Computed values

Pnma Ca2Sn(001) on P42/nmc HfO2(001); r2SCAN+rVV10; separation work: 1.24 J/m2; shortest interatomic distance across the interface: 2.30 Å
ZnGeN2(010) (Pna21)/Cu2ZnSnS4(100) (I-4) interface; r2SCAN+rVV10 with HSE06 band edges; valence-band edge of ZnGeN2 above that of Cu2ZnSnS4: -1.34 eV; conduction-band edge of ZnGeN2 above that of Cu2ZnSnS4: 0.593 eV
TiSi2(010) (Fddd)/ZnSnF6(01-12) (R-3) Schottky contact; r2SCAN+rVV10 with HSE06 band edges (remark: this method failed a lab check: a barrier's change between two metals on one substrate); barrier height ΦBn: 1.10 eV; barrier height ΦBp: 5.23 eV
film of TiW(111) (Fd-3m) [bcc (111)] on Sr3P2O8(0001) (R-3m); r2SCAN+rVV10 (remark: this method failed a lab check: work of separation); separation work: 1.28 J/m2
indium arsenide, compare: elements; PBEsol; GGA-PBEsol atomic volume: 28.19 Å³ per atom; PBEsol formation energy: -0.199 eV/atom [measured: volume = 27.79 Å³/atom (diffraction), formation enthalpy = -56.8 kJ/mol (298 K)]
chalcopyrite silver aluminum telluride; r2SCAN; net magnetic moment μ: 0.00 Bohr magnetons per atom
CuAu3(100) (Pm-3m)/ZnAl2Te4(100) (I-4) Schottky contact; r2SCAN+rVV10 with HSE06 band edges (remark: this method failed a lab check: a barrier's change between two metals on one substrate); barrier height ΦBn: 1.30 eV; barrier height ΦBp: 0.897 eV
film of PtSe2(0001) (P-3m1) on Nb3Pt(111) (Pm-3n); r2SCAN+rVV10; separation work: 2.43 J/m2; shortest interatomic distance across the interface: 2.60 Å; work function difference (PtSe2 minus Nb3Pt): 1.03 eV
film of Mg(0001) (P63/mmc) on NaYS2(10-14) (R-3m); r2SCAN+rVV10 (remark: this method failed a lab check: work of separation); separation work: 0.464 J/m2
film of TiAlN2(001) (P4/mmm) [rock salt (100)] on Gd3GaO6(110) (Cmc21); r2SCAN+rVV10 (remark: this method failed a lab check: work of separation); separation work: 1.56 J/m2
Pca21 Bi2MoO6(110) on P63/mmc MoSe2(0001), fit 2; r2SCAN+rVV10; separation work: 0.313 J/m2; shortest interatomic distance across the interface: 3.07 Å; dipole-induced potential shift at the interface: -0.0301 eV
8H-ZnS [P63mc]; an estimate of the branch point (r2SCAN); EBP − E_VBM: 1.54 eV
film of NaCl(100) (Fm-3m) on GaSe(0001) (P63/mmc); r2SCAN+rVV10; separation work: 0.186 J/m2; shortest interatomic distance across the interface: 3.49 Å; dipole-induced potential shift at the interface: -0.0519 eV
film of Bi2Se3(0001) (R-3m) on HfGeTe4(010) (Cmc21); r2SCAN+rVV10; separation work: 0.194 J/m2; shortest interatomic distance across the interface: 3.36 Å; dipole-induced potential shift at the interface: 0.194 eV
Pnma SrHfO3(001) on Fd-3m CoCr2O4(110), fit 2; r2SCAN+rVV10; separation work: 2.89 J/m2; shortest interatomic distance across the interface: 1.94 Å; dipole-induced potential shift at the interface: -1.27 eV
MoTe2(001) (P21/m)/LaBr3(10-11) (P63/m) Schottky contact; r2SCAN+rVV10 with HSE06 band edges (remark: this method failed a lab check: a barrier's change between two metals on one substrate); barrier height ΦBn: 1.56 eV; barrier height ΦBp: 2.85 eV